{"compound": "orthorhombic Ti₂NiSn(100) surface", "space_group": "Ama2, #40", "system": "slab thickness = 4.6 Å", "method": "DFT (PBEsol)", "DOS at the Fermi level [states/eV per atom]": 1.460}
{"compound": "Ta3CN2", "space_group": "Imm2", "system": "(010) surface, 13.5 Å film", "method": "r2SCAN meta-GGA", "work function Φ [eV]": 4.7}
{"compound": "tetragonal Na₂CaOF₂", "space_group": "P4/mmm, #123", "system": "neutral sodium monovacancy (V_Na), 24-atom supercell", "method": "optB88-vdW", "remark": "doubtful", "M_tot per cell [μ_B]": 1}
{"compound": "monoclinic In₃AlP₄(010) surface", "space_group": "Cm, #8", "system": "slab thickness = 4.1 Å", "method": "DFT (PBE)", "mean nearest-neighbour (NN) spacing [Å]": 2.418, "vertical distance between the film's topmost and bottommost nuclei [Å]": 2.848, "shortest interatomic distance [Å]": 2.309}
{"compound": "NiAs-type SnCu", "expt.": "volume = 19.33 Å³/atom (diffraction)", "method": "PET-OMAD-S (machine-learned potential)", "atomic volume [Å³/atom]": 18}
{"compound": "tetragonal ZrTiN₂(110) surface", "space_group": "P4/mmm, #123", "system": "slab thickness = 8.8 Å", "method": "DFT (PBEsol)", "mean nearest-neighbour (NN) spacing [Å]": 2.112, "vertical distance between the film's topmost and bottommost nuclei [Å]": 6.763, "shortest interatomic distance [Å]": 2.000}
{"compound": "tetragonal Cs₂TeBr₅Cl", "space_group": "I4mm, #107", "method": "DFT (PBEsol)", "Hill shear modulus [GPa]": 6.32, "E_VRH [GPa]": 15.98, "maximum zone-centre vibrational frequency of the computational cell [cm-1]": 242.8, "alloy formation enthalpy from the Fm3̄m parent compounds Cs₂TeCl₆ and Cs₂TeBr₆ [meV atom⁻¹]": 2.170, "Poisson's ratio (Voigt–Reuss–Hill average)": 0.264, "vL (polycrystal) [km/s]": 2.127}
{"compound": "Ga4Al3As7", "space_group": "P1", "method": "DFT-LDA", "cell parameter a [Å]": 3.988, "lattice constant b [Å]": 6.900, "lattice parameter c [Å]": 11.94}
{"compound": "HfTaTe4", "space_group": "P2/m", "system": "Bi substituting for Te (next to 2 Hf and 1 Ta), 1 in 16", "method": "PET-OMAD-S (machine-learned potential)", "remark": "doubtful: it includes the strain energy of another functional's geometry", "substitution energy [eV]": 1.4}
{"compound": "BiSbSeTe2", "space_group": "R3m", "system": "neutral Te vacancy (next to 3 Bi), 35-atom cell, from the pure elements", "method": "PET-MAD-S 1.6+D3(BJ) (machine-learned potential)", "defect formation energy [eV]": 1.8}
{"compound": "TaMo2ReS4Te4", "space_group": "Pm", "method": "PBE+D3(BJ)", "atomic volume [Å³/atom]": 20}
{"compound": "Sc3InAl2Sb6", "space_group": "P4mm", "system": "neutral Al vacancy (site 1 of 2), 48-atom cell", "method": "DFT (PBE)", "mean radial shift ⟨Δr⟩ of the defect's first neighbours (negative if inward) [Å]": 0.143, "largest host-atom relaxation distance [Å]": 0.225}
{"compound": "A15 V₃Ga", "system": "mercury-on-gallium substitution (Hg_Ga), x_Hg = 12.5%", "method": "DFT (PBE)", "mean density of states in a window of roughly ±0.4 eV centred on EF [states/eV per atom]": 1.421, "largest local spin magnetic moment μ_spin [μ_B]": 0.000}
{"compound": "AlAs(110) surface", "system": "slab thickness = 16.1 Å", "method": "r2SCAN meta-GGA", "surface energy [J m⁻²]": 0.9}
{"compound": "trigonal Ga₆PAs₅", "space_group": "P3m1, #156", "system": "indium-on-gallium substitution (In_Ga) (site 1 of 6), substituted fraction x = 1/18", "method": "r2SCAN meta-GGA", "substitution energy [eV]": 0.2}
{"compound": "GeSi₃H", "system": "2D sheet, F-terminated in place of the outermost H", "method": "HSE06@PBE", "calculated minimum vertical band gap [eV]": 1.188}
{"compound": "LiI", "system": "(110) film, about 11 Å thick, with H for the outermost I", "method": "DFT (PBE)", "CBM depth below vacuum [eV]": 1.4}
{"compound": "inverse spinel Mg₂SnO₄", "space_group": "Imma, #74", "system": "aluminum-on-tin substitution (Al_Sn), substituted fraction x = 1/4", "method": "DFT (PBE)", "substitution energy [eV]": -1.2}
{"compound": "tetragonal OsO₂", "space_group": "P4₂/mnm, #136", "system": "neutral oxygen monovacancy (V_O), supercell size: 24 atoms, chemical potential limit: O-rich", "method": "SevenNet-l3i5 (machine-learned potential)", "defect formation energy [eV]": 4.1}
{"compound": "monoclinic WMo₃SSe₇", "space_group": "Cm, #8", "system": "2D sheet, 2-layer", "method": "optB86b-vdW", "remark": "doubtful", "ionisation energy [eV]": 5.4}
{"compound": "SrPtIn2", "space_group": "Cmcm", "system": "(001) surface, 12.0 Å film", "method": "DFT (PBEsol)", "work function Φ [eV]": 3.7}
{"compound": "monoclinic RbH₂CdOI₃", "space_group": "Cc, #9", "method": "DFT (PBEsol)", "E_form [eV atom⁻¹]": -1.1}
{"compound": "orthorhombic FeNiB(010) surface", "space_group": "Ima2, #46", "system": "slab thickness = 7.5 Å", "method": "DFT (PBEsol)", "work function Φ [eV]": 4.0}
{"compound": "trigonal VTaNbC₃", "space_group": "P3m1, #156", "system": "hafnium-on-vanadium substitution (Hf_V), substituted fraction x = 1/4", "method": "r2SCAN meta-GGA", "mean density of states in a window of roughly ±0.4 eV centred on EF [states/eV per atom]": 0.373}